Calculated properties

* tungsten(IV) sulfide (space group P6_3/mmc, no. 194), +3% [11-20] uniaxial strain: r2SCAN mean electronic relative permittivity 11.38, long-wavelength refractive index (mean over directions) 3.373 [measured: unstrained WS2 (3R, R3m): electronic permittivity 19 (in the basal plane, 298 K, derived from reflectance at 0.83 um); unstrained WS2 (P63/mmc): refractive index 3.75 (at 1550 nm, in the basal plane, spectroscopic ellipsometry)]
* TiO2-II (space group Pbcn): r2SCAN mean electronic relative permittivity 6.690, long-wavelength refractive index (mean over directions) 2.587 [measured: TiO2 (anatase, I41/amd): refractive index 2.5 (visible light, approximate average value); TiO2 (rutile, P42/mnm): electronic permittivity 7 (single crystal, direction not clearly stated)]
* InScN2 (space group R-3m, no. 166), biaxial ε∥ = -2.4%, (0001) plane: r2SCAN mean electronic relative permittivity 7.906
* argutite (germanium(IV) oxide), biaxially strained by +1% in the (001) plane, cell otherwise fixed: PBE+D3(BJ)-ATM (remark: doubtful) mean electronic relative permittivity 4.621, long-wavelength refractive index (mean over directions) 2.150 [measured: unstrained GeO2 (P42/mnm): electronic permittivity 4.4 (along c); unstrained GeO2 (crystalline, 6-coordinated Ge, P42/mnm): refractive index 2.016 (at 589 nm, mean over crystal directions if anisotropic)]
* rhombohedral perovskite cesium triiodogermanate, biaxial ε∥ = +0.5%, (11-20) plane: PBEsol (remark: doubtful) mean electronic relative permittivity 7.787, long-wavelength refractive index (mean over directions) 2.791
* Na2Sb2TeSe3 (space group Pm, no. 6): PBEsol (remark: doubtful) mean electronic relative permittivity 13.44, long-wavelength refractive index (mean over directions) 3.667
* MgZn3O4 (space group Pmm2), -2% biaxial strain in the (001) plane: PBEsol (remark: doubtful) mean electronic relative permittivity 4.475, long-wavelength refractive index (mean over directions) 2.115
* cubic zinc telluride, biaxial ε∥ = +3%, (001) plane: PBEsol (remark: doubtful) mean electronic relative permittivity 9.306 [measured: unstrained ZnTe (sphalerite, F-43m): electronic permittivity 7.28]
* K2NiF4-type barium orthoplumbate: PBE mean electronic relative permittivity 5.195, long-wavelength refractive index (mean over directions) 2.279
* Al4P2AsSb (space group Pmm2, no. 25), ε = +1.5% along [100], all other strain components zero: PBE (remark: doubtful) mean electronic relative permittivity 9.695, long-wavelength refractive index (mean over directions) 3.114
* AuBaTeF (space group P4/nmm, no. 129): LDA (remark: doubtful) mean electronic relative permittivity 9.167, long-wavelength refractive index (mean over directions) 3.028
* defect chalcopyrite zinc gallium telluride: PBEsol (remark: doubtful) mean electronic relative permittivity 11.09, long-wavelength refractive index (mean over directions) 3.330
* indium monochloride (space group Cmcm, no. 63), -2.4% [010] uniaxial strain: PBEsol (remark: doubtful) mean electronic relative permittivity 7.572, long-wavelength refractive index (mean over directions) 2.752
* Al8As7Sb (space group Pm), -1% biaxial strain in the (001) plane: PBEsol (remark: doubtful) mean electronic relative permittivity 9.893, long-wavelength refractive index (mean over directions) 3.145
* trilithium nitride (space group P6/mmm, no. 191), biaxial ε∥ = -0.5%, (0001) plane: PBEsol (remark: doubtful) mean electronic relative permittivity 5.981, long-wavelength refractive index (mean over directions) 2.446 [measured: unstrained Li3N (P6/mmm): refractive index 2.12 (at 589 nm)]
* ScSbSTe2 (space group R3m, no. 160): PBE+D3(BJ) (remark: doubtful) mean electronic relative permittivity 18.21, long-wavelength refractive index (mean over directions) 4.267